Computed values

The (110) surface of rock-salt LuS in Fm-3m (5.6 Å film) was studied in PBEsol, where its E<sub>vac</sub> − E<sub>F</sub> equals 3.15 eV. The (110) surface of HfCo2Si in P4/mmm (5.9 Å film) was studied in PBEsol, where its E<sub>vac</sub> − E<sub>F</sub> equals 4.14 eV. Within PBEsol, the (10-10) surface of Li5Al4 in P-3m1 (3.8 Å film) is found to have an E<sub>vac</sub> − E<sub>F</sub> of 2.47 eV. The (010) surface of NbWMo in Fmm2 (9.1 Å film) was studied in PBEsol, where its E<sub>vac</sub> − E<sub>F</sub> equals 4.64 eV. Within PBE, a sheet of WMoTe4 is found to have an E<sub>vac</sub> − E<sub>F</sub> of 4.46 eV. A (100) film of Mg4ZnO5 (about 9 Å thick ({211} on the underlying cubic axes), with Cu for the outermost Mg) was studied in PBEsol, where its E<sub>vac</sub> − E<sub>F</sub> equals 6.01 eV. A two-dimensional structure of 1T-CrTe<sub>2</sub> (1 ML) was studied in r2SCAN+rVV10, where its E<sub>vac</sub> − E<sub>F</sub> equals 5.66 eV. The (110) surface of PdNiAu2 in P4/mmm (8.3 Å film) was studied in PBE, where its E<sub>vac</sub> − E<sub>F</sub> equals 5.17 eV. A slab model of the (001) surface of YN (approximately 7 Å thick, with Sc on the outermost Y sites) was studied in PBEsol, where its E<sub>vac</sub> − E<sub>F</sub> equals 4.00 eV. Within PBE, the ZnPdMg<sub>4</sub> (100) surface in C2/m, #12 (slab thickness = 10.1 Å) is found to have an E<sub>vac</sub> − E<sub>F</sub> of 3.38 eV. Within r2SCAN+rVV10, the RuCuBaAs<sub>2</sub> (100) surface in I-4m2, #119 (slab thickness = 8.3 Å) is found to have an E<sub>vac</sub> − E<sub>F</sub> of 3.63 eV. Within PBE, a slab model of the (100) surface of BiIn (approximately 12 Å thick, with Sb on the outermost Bi sites) is found to have an E<sub>vac</sub> − E<sub>F</sub> of 4.24 eV. A two-dimensional structure of NbSSe in P6<sub>3</sub>mc, #186 (1 ML) was studied in MS2 (remark: doubtful), where its E<sub>vac</sub> − E<sub>F</sub> equals 5.93 eV. Within PBE, the Au<sub>4</sub>ZrLu (100) surface in C2/m, #12 (slab thickness = 17.8 Å) is found to have an E<sub>vac</sub> − E<sub>F</sub> of 4.81 eV. A slab model of the (110) surface of MgO (approximately 7 Å thick, with Ni on the outermost Mg sites) was studied in PBEsol, where its E<sub>vac</sub> − E<sub>F</sub> equals 5.59 eV. the WNb<sub>2</sub>TaO<sub>8</sub> (010) surface in Cmm2, #35 (slab thickness = 10.5 Å) was studied in r²SCAN, where its E<sub>vac</sub> − E<sub>F</sub> equals 4.11 eV. the MnP-type NiSi (100) surface in Pnma, #62 (slab thickness = 10.2 Å) was studied in AM05, where its E<sub>vac</sub> − E<sub>F</sub> equals 4.62 eV. In experiments on NiSi (Pnma), the work function is 4.84 eV (approximate value). Within PBEsol, the NiBaS<sub>2</sub> (100) surface in P4/nmm, #129 (slab thickness = 6.6 Å) is found to have an E<sub>vac</sub> − E<sub>F</sub> of 4.01 eV. Within LDA, the CoFe<sub>4</sub> (001) surface in I4/mmm, #139 (slab thickness = 14.1 Å) is found to have an E<sub>vac</sub> − E<sub>F</sub> of 4.35 eV. the SnCuAg<sub>2</sub> (010) surface in P2<sub>1</sub>/m, #11 (slab thickness = 9.1 Å) was studied in PBEsol, where its E<sub>vac</sub> − E<sub>F</sub> equals 4.53 eV. The (010) surface of PtPdSi2 in Pmc21 (6.1 Å film) was studied in LDA, where its E<sub>vac</sub> − E<sub>F</sub> equals 5.22 eV. The (100) surface of Co2NiSi6 in I4/mmm (7.5 Å film) was studied in PBEsol, where its E<sub>vac</sub> − E<sub>F</sub> equals 5.08 eV. the Bi<sub>2</sub>Ca (001) surface in Cmcm, #63 (slab thickness = 11.3 Å) was studied in revPBE+D3(BJ), where its E<sub>vac</sub> − E<sub>F</sub> equals 3.69 eV. Within PBEsol, the (001) surface of bcc Fe in Im-3m (9.8 Å film) is found to have an E<sub>vac</sub> − E<sub>F</sub> of 4.02 eV. In experiments on the (001) surface of Fe (Im-3m), the work function is 4.67 eV ((001) face).